Calculated properties

crystal & space group & functional & result & measured \\
\hline
Sr4Ru3O12 & Pmn21 & r²SCAN & largest atomic magnetic moment 1.33 μ_B; saturation magnetization 0.11 T; absolute DOS spin polarization at EF 66 %; energy of the lowest non-ferromagnetic order relative to the ferromagnetic state -60 meV per magnetic atom & - \\
double perovskite Sr2CuTeO6 & - & r²SCAN & largest atomic magnetic moment 0.68 μ_B; saturation magnetization 0.00 T; energy of the lowest non-ferromagnetic order relative to the ferromagnetic state -2 meV per magnetic atom & ordered moment = 0.69 μB (for Cu, at 1.5 K, by neutron diffraction) \\
CsMn(CN)3 & Fm-3m & r²SCAN & largest atomic magnetic moment 1.36 μ_B; saturation magnetization 0.09 T; absolute DOS spin polarization at EF 100 %; energy of the lowest non-ferromagnetic order relative to the ferromagnetic state 16 meV per magnetic atom & - \\
Li3La7Fe2O16 & Cm & r²SCAN & largest atomic magnetic moment 2.94 μ_B; saturation magnetization 0.00 T; energy of the lowest non-ferromagnetic order relative to the ferromagnetic state -9 meV per magnetic atom & - \\